Crystal	Symmetry	Case	Method	Calculated band-gap energy [eV]	experiment
Nb8Pd	-	(001) surface slab, ~14 Å thick ({110} of the parent cubic lattice), outermost Nb replaced by Zr	HSE06	0.00	-
Cr2RuV3(101) slab	P4/mmm	t_film = 5.5 Å	r2SCAN+rVV10	0.00	-
CdMg2Se4Zn(010) slab	Cm	t_film = 8.3 Å	HISS	3.56	-
Ba2Cu2S5Th(010) slab	C2/m	t_film = 4.1 Å	HSE06	2.80	bulk Ba2Cu2S5Th (C2/m): band gap = 1.86 eV (single crystal, single-crystal optical measurement)
Mg3SSe2SnTe	Cm	-	HSE06	0.99	-
AlO3Y	-	(010) surface slab, thickness ≈ 11 Å, indices referred to the ordered cell, S substituted for the outermost O	HISS	3.62	-
Ca3RhCu	P21/m	-	r2SCAN	0.00	-
Hg2InRbTe4(010) slab	I222	t_film = 4.4 Å	HISS+SOC	2.86	-